Computed values

According to r2SCAN+rVV10, a (105) slab of Nd3Bi2O2 (neodymium bismuth oxide) [I4/mmm, #139] has a work function Φ of 3.9 eV.
According to PBEsol+DMFT at 600 K with no U on the anions, FeWO3N [P-1, #2] (double counting: following, bands: pbesol, kelvin: 600, wavelength: 633) has a paramagnetic band gap in the DMFT optical calculation of 1.8 eV, a 633 nm optical reflectivity within DMFT of 29 %, an optical absorption coefficient α at λ = 633 nm (DMFT) of 4.7 per μm, a threshold energy hν for an absorption coefficient of 5 per μm (insulator, DMFT) of 2.0 eV and a share of incident solar energy absorbed by a 200 nm thin film in DMFT of 39 %.
According to DFT-r2SCAN, La5Rh3 [P4/ncc] has an incompressibility of 54 GPa.
According to DFT-r2SCAN, BaSnGeAs2 [P42mc] (temperature: 300) has a r2SCAN BTE lattice thermal conductivity along c at 300 K of 0.84 W/m-K.
According to HSE06, on the structure from r2SCAN+U, of the electrons alone, at long wavelengths, PuWO6 [R-3] has a refractive index (RI) of 2.584.
According to Boltzmann equation in r2SCAN+rVV10, Nb3Sb2Te5 [I-43m, #217] (temperature: 300) has a directionally averaged lattice thermal conductivity κL at 300 K from the r2SCAN phonon BTE of 10.66 W/m-K, a worst-direction phonon thermal conductivity kph at 300 K (Boltzmann transport, r2SCAN) of 10.66 W/m-K, a max/min LTC anisotropy at 300 K (DFT-r2SCAN + BTE) of 1.00, a r2SCAN BTE mode-averaged phonon linewidth normalized by frequency at 300 K of 0.46 % and a relative coherence contribution to the lattice thermal conductivity at 300 K (BTE, r2SCAN) of 1.99 %.
According to Boltzmann equation in PET-MAD, on a structure that the potential relaxed and DFT didn't, Be3TeSe2 [I-4m2] (temperature: 300, grain: 20) has a relative coherence contribution to the lattice thermal conductivity at 300 K (BTE, machine-learned potential) of 0.18 %, a proportion of heat-carrying phonon scattering due to 4-phonon interactions at 300 K (Peierls-Boltzmann equation, machine-learning force field) of 7.2 %, a thermal-conductivity-weighted median phonon mean free path at 300 K from the BTE with a machine-learning interatomic potential of 144.6 nm, a κ_lat (a axis, 300 K, MLIP-BTE) of 55.21 W/m-K, a lattice thermal conductivity along the b axis at 300 K from the Boltzmann transport equation with a machine-learning potential of 55.21 W/m-K and a κph ∥ c (300 K, BTE, ML potential) of 32.65 W/m-K.
At the r2SCAN+rVV10 level, Sr5Al2Sb6 (strontium aluminum antimonide) [Pbam, #55] shows a modulus of elasticity in shear of 27 GPa and a modulus of elasticity in tension of 66 GPa. In experiments on Sr5Al2Sb6 (Pnma), the shear modulus is 18.9 GPa (speed of sound).
At the DFT-r2SCAN level, Sc2O3 [Amm2] shows a D_calc of 3.33 g cm⁻³, an E_compound − E_competing phases of 125 meV/atom and a cohesive energy per atom of 7.04 eV/atom. Measurements on Sc2O3 (Ia-3) find a density of 3.864 g/cm³ (powder, given as specific gravity) and a cohesive energy of 7.03 eV per atom (with the zero-point motion left in, extrapolated to 0 K, from enthalpies of formation and atomisation).
At the DFT-r2SCAN level, a (11-6) slab of La9BiP6S2 [P2/m, #10] shows a specific surface energy of 0.6 J/m2.
At the Boltzmann equation in r2SCAN level, Ba2Sn3O8 (barium tin oxide) [C2/m, #12] shows a relative coherence contribution to the lattice thermal conductivity at 300 K (BTE, r2SCAN) of 3.40 %, a max/min LTC anisotropy at 300 K (DFT-r2SCAN + BTE) of 1.58, a worst-direction phonon thermal conductivity kph at 300 K (Boltzmann transport, r2SCAN) of 5.12 W/m-K, a mean relative phonon linewidth at 300 K (r2SCAN) of 1.7 % and a Tr(κL)/3 (r2SCAN, T = 300 K) of 6.56 W/m-K.
At the DFT-r2SCAN level, W5Ir2B14 (tungsten iridium boride) [Pmmn, #59] shows a total magnetic moment per atom of 0.0 Bohr magnetons per atom.
At the DFT-r2SCAN level, Zr2S (zirconium sulfide) [P63/mmc, #194] shows a D_calc of 5.81 g cm⁻³, an E_compound − E_competing phases of 21 meV/atom, a cohesive energy per atom of 6.01 eV/atom and a DOS(EF) of 0.36 per eV per atom.
According to r2SCAN+rVV10, B4 MgS (remark: without LO-TO splitting) has an ω_max(Γ) of 344 cm-1. Experiment gives MgS (Fm-3m) a highest zone-centre phonon of 240 cm⁻¹ (infrared spectroscopy).
According to r2SCAN+U, Tm2CuFeO6 (thulium copper iron oxide) [P21/c, #14] (remark: 4f moments left out) has a total magnetic moment per atom of 0.3 Bohr magnetons per atom.
According to DFT-r2SCAN, Y5Si3O12N [P21/m] has a volume of 12 Å^3/atom.